Computed values

PET-MAD-S 1.6 (machine-learned potential) predicts that Nb1 Ta7 in Im-3m has a V/N of 18.2 Å^3/atom. PBE gives In2GaAlO6 in R3 (+1.2% uniaxial strain along [1-100]) a V/N of 11.1 Å^3/atom. PET-OMAD-S (machine-learned potential) predicts that Pb2HfTaO6 in P4/mmm (-1% biaxial strain in the (001) plane) has a V/N of 13.3 Å^3/atom. MACE-MPA-0 (machine-learned potential) predicts that Hf1 Ni6 V1 in P-6m2 has a V/N of 12.1 Å^3/atom. In the lab, ZnO (P63mc) shows a volume of 11.90 Å³/atom (298 K, diffraction). LDA predicts that rock-salt ZnO has a V/N of 9.3 Å^3/atom. r²SCAN predicts that Mo3 W2 in C2/m has a V/N of 15.8 Å^3/atom. PBEsol predicts that PbS2 in I4/mcm (+1% biaxial strain in the (100) plane) has a V/N of 23.1 Å^3/atom. PBEsol gives Al4 Ga1 N5 in R3m a V/N of 10.7 Å^3/atom. SevenNet-l3i5 (machine-learned potential) predicts that Al1 C2 Ge1 Hf4 in P-6m2 has a V/N of 16.5 Å^3/atom. When GeO2 (P42/mnm) is measured, the volume is 9.20 Å³/atom (diffraction). revPBE+D3 gives rutile GeO2 in P42/mnm a V/N of 9.9 Å^3/atom. PBEsol predicts that Ag1 Cu4 In1 in P-6m2 has a V/N of 14.1 Å^3/atom. PET-OMat-S (machine-learned potential) predicts that NaLiAl2Se4 in C2221 has a V/N of 26.4 Å^3/atom.